First-principles data

GGA-PBE gives NaAuBr2 (space group R-3m) a bulk modulus K of 11 GPa.
r²SCAN predicts that zinc sulfate (space group P3_121) (NSP calculation) has a computed E_gap of 5.2 eV.
r²SCAN gives MnCoNi (space group P4/nmm) a largest local moment of 3.52 μB, a saturation magnetization of 2.06 T, an absolute spin polarisation at the Fermi level of 35 % and an energetic preference for ferromagnetism over the lowest-lying alternative ordering of 13 meV per magnetic atom.
r2SCAN+rVV10 gives potassium magnesium carbonate (space group R-3m) a density ρ of 2.86 g/cc and a cohesive energy of 5.40 eV/atom. Experimentally, it has a density of 2.671 g/cm³ (single crystal).
r²SCAN predicts that ReFeP (space group Pnma) has a ΔH_f of -0.1 eV/atom.
GGA-PBE predicts that AgBaYSe3 (space group Cmcm) has a ΔH_f of -1.6 eV/atom.
r2SCANh predicts that TlAcSe2 (space group I41/amd) has a volume per atom of 34 A^3/atom.
r2SCAN+rVV10 predicts that KAuCl3 (space group I4/mmm) has a ΔH_f of -1.2 eV/atom.
r²SCAN predicts that RbSbO3 (space group P3) has a computed E_gap of 3.0 eV.
r²SCAN gives LiCa2FeN2 (space group I-42m) a largest local moment of 2.45 μB, a saturation magnetization of 0.00 T and an energetic preference for ferromagnetism over the lowest-lying alternative ordering of -2 meV per magnetic atom.
r2SCAN+rVV10 gives Mg(OH)2 (space group Cm) a volume per atom of 8 A^3/atom. Experiment gives Mg(OH)2 (P-3m1) a volume of 8.20 Å³/atom (diffraction).
r2SCAN+rVV10 gives Cs2MoO2F4 (space group Imm2) a density ρ of 4.28 g/cc, an energy above the lowest-energy combination of other phases of 23 meV/atom and a cohesive energy of 4.69 eV/atom.
r²SCAN gives CsMn2N2 (space group I4/mmm) (transition: Néel) a ΔE (magnetically ordered → spin-disordered) of 175 meV per spin, a local magnetic moment ratio m_disordered/m_ordered of 99 % and a pressure change on spin disordering of 0.8 GPa.
r²SCAN predicts that CsCoF4 (space group P4/mmm) has a density ρ of 4.53 g/cc and a cohesive energy of 4.04 eV/atom.
HSE06 predicts that CaPdO2 (space group C2/m) has a computed E_gap of 2.7 eV.
r²SCAN predicts that Ce3TlN (space group Pm-3m) (remark: the magnetic order is undecided) has a net spin moment of 0.0 μB per atom.
r2SCAN+rVV10 predicts that Na2ScInBr6 (space group Cmc21) has a net spin moment of 0.0 μB per atom.
r2SCAN+rVV10, harmonic gives RbTlSe2 (space group I4/mcm) (element: Rb) a frequency of the lowest-lying optic mode at the Brillouin-zone centre (r²SCAN, imaginary taken as negative) of 42 1/cm, a highest q = 0 phonon frequency from the analytic part of the r2SCAN dynamical matrix of 196 1/cm, a r2SCAN minimum phonon frequency ω_min over cell-doubling modes (< 0 if imaginary) of 28 1/cm, a r2SCAN imaginary soft-mode frequency (most negative value, 0 if none) of 0 1/cm, a r²SCAN maximum phonon frequency ω_max of 196 1/cm and a phonon DOS centroid (r2SCAN) of 101 1/cm.
r²SCAN gives Rb4Sn9 (space group I4mm) a computed E_gap of 1.5 eV.
r2SCAN+rVV10 gives Rb2BaCl4 (space group I4/mmm) a net spin moment of 0.0 μB per atom.
r²SCAN gives K3Y(BO3)2 (space group Pnnm) a ΔH_f of -2.7 eV/atom.
HSE06 gives V3MoO8 (space group Cmmm) a computed E_gap of 0.3 eV.
r2SCAN+U gives CsNiFeF6 (space group Imma) a net spin moment of 0.3 μB per atom.
r²SCAN gives CuMg3O4 (space group C2/m) a density ρ of 4.41 g/cc, an energy above the lowest-energy combination of other phases of 51 meV/atom and a cohesive energy of 4.92 eV/atom.
r²SCAN predicts that Pt2Ag2Au5In3 (space group P4/mmm) has a net spin moment of 0.0 μB per atom.
rev-vdW-DF2 predicts that Ge4S3Cl2 (space group P-3m1) has a density ρ of 3.89 g/cc and an energy above the lowest-energy combination of other phases of 47 meV/atom.
r2SCAN+U gives Li4FeCr3O8 (space group P-4m2) a largest local moment of 3.94 μB, a saturation magnetization of 0.00 T and an energetic preference for ferromagnetism over the lowest-lying alternative ordering of -90 meV per magnetic atom.
HSE06 predicts that TlCuThSe3 (space group Cmcm) has a computed E_gap of 2.5 eV.
HSE06 gives MgV2H6 (space group I4/mmm) a ΔH_f of -0.3 eV/atom.
HSE06 gives CsAlTiO4 (space group F-43m) a computed E_gap of 6.0 eV.
r2SCAN+rVV10 predicts that Ra4AcSbPo4 (space group I4/mmm) has a net spin moment of 0.0 μB per atom.
r²SCAN predicts that LaOsIrSi (space group Cmcm) has a volume per atom of 19 A^3/atom.